Simulation summary

## scandium aluminum nitride ScAl₃N₄ (space group No. 156)
PET-OMAD-S (machine-learned potential) results
V/N: 11 Å3/atom

## strontium palladium oxide Sr₂PdO₃ (space group No. 71)
WC results
V/N: 15 Å3/atom
lab value: volume 15.05 Å³/atom (diffraction)

## LiPbF3 (space group Pm-3m)
LDA results
V/N: 11 Å3/atom

## ruthenium diphosphide (space group No. 71)
PBEsol results
V/N: 15 Å3/atom
lab value: RuP2 (Pnnm): volume 14.42 Å³/atom (diffraction)

## potassium zinc arsenide KZnAs (space group No. 194), +0.5% axial strain in the [0001] direction
PBEsol results
V/N: 26 Å3/atom
lab value: unstrained KZnAs (P63/mmc): volume 26.43 Å³/atom (diffraction)

## rock-salt hafnium monocarbide
PBEsol results
V/N: 12 Å3/atom

## antifluorite potassium selenide, under 2 GPa pressure
PBE results
V/N: 35 Å3/atom
lab value: K2Se (Fm-3m) at ambient pressure: volume 37.69 Å³/atom (diffraction)

## Ge₅C (space group No. 119)
PET-OMAD-S (machine-learned potential) results
V/N: 19 Å3/atom

## Li-Ir compound LiIr (space group No. 187)
PBEsol results
V/N: 13 Å3/atom
lab value: volume 13.36 Å³/atom (diffraction)

## Si4Ge3C (space group P-43m)
GFN1-xTB (tight binding) results
V/N: 19 Å3/atom

## rock-salt lanthanum monotelluride
MACE-MPA-0 (machine-learned potential) results
V/N: 34 Å3/atom
lab value: volume 33.22 Å³/atom (diffraction)

## gallium aluminum oxide GaAlO₃ (space group No. 160)
PBE+D3(BJ) results
V/N: 10 Å3/atom